Calculated properties

At the the study of a defect (r²SCAN, against HSE06's band edges) level, a tin-on-arsenic substitution in CdZnSi2As4 in I-4 shows an energy of formation of the defect with the Fermi energy at the gap centre, in the growth limit that favours it of 1.30 eV and a mid-gap defect formation energy minimised over sites and allowed chemical potentials of 1.30 eV.

At the GGA-PBEsol level, the (001) surface plane of SrRh3Sb2 in C2/m shows a surface energy σ of 1.20 J/m².

At the HSEsol level, LiPb7Sn8Te16 in Cm shows a volumetric mass density of 7.29 g/cc and an energy relative to the most stable decomposition products of 13 meV per atom.

According to a hybrid's calculation of manganese's light (HSE06 ΔSCF on r²SCAN+U's structure, scaled to measurement), Cu3Mg2SbO6 in R-3c has a Mn²⁺ photoluminescence (PL) energy of 1.57 eV.

At the HSE level, Ba2Cu2S3 in C2/m shows a calculated smallest valence-to-conduction band separation at the same k-point of 2.13 eV, a calculated band gap with SOC of 1.74 eV, a volumetric mass density of 4.51 g/cc and an energy relative to the most stable decomposition products of 50 meV per atom.

According to r²SCAN, Er2FeSi2 in C2/m has a bulk modulus of 100 GPa.

At the r²SCAN level, delta-Ni2Al3 in P-3m1 shows a volumetric mass density of 4.87 g/cc, an energy relative to the most stable decomposition products of -25 meV per atom, a crystal binding energy relative to isolated atoms of 4.66 eV/atom and a DOS at EF of 0.23 per eV per atom. When Ni2Al3 (P-3m1) is measured, the density is 4.787 g/cm³ (X-ray).

At the GGA-PBEsol level, the (210) surface plane of rhenium monosilicide (ReSi) in P213 shows a surface energy σ of 2.81 J/m².

At the GGA-PBEsol level, scandium monogermanide (ScGe) in Cmcm shows a G of 64 GPa and an E of 157 GPa.

At the r²SCAN+U level, Ca3RuO6 in P21/c shows a formation energy per atom of -2.37 eV/atom.

At the r²SCAN level, K2WO4 in C2/m shows a G of 10 GPa and an E of 27 GPa.

According to r²SCAN, HgCr2S4 in Fd-3m has a G of 34 GPa and an E of 91 GPa.

At the r²SCAN level, BaPt2Al in Pmmn shows a volume of 23.8 Å³/atom.

According to GGA-PBEsol, TiTa3Nb2 in Cmmm (face: (1 1 0)) has a ⟨γ⟩_Wulff of 2.43 J/m², a Wulff shape flatness of 1.01, a crystal elongation from the Wulff construction of 1, a particle sphericity from the Wulff construction of 0.96, a formation energy at a particle size of 5 nm of 0.360 eV/atom and a relative area of the {110} form in the equilibrium morphology of 7 %.

At the r²SCAN+rVV10 level, NdRhIn2 in Cmcm shows a volumetric mass density of 8.90 g/cc, an energy relative to the most stable decomposition products of -29 meV per atom and a DOS at EF of 0.53 per eV per atom.

At the HSE level, LiTl3Mo2O8 in P63mc shows a volume of 18.3 Å³/atom. In the lab, it shows a volume of 17.64 Å³/atom (298 K, diffraction).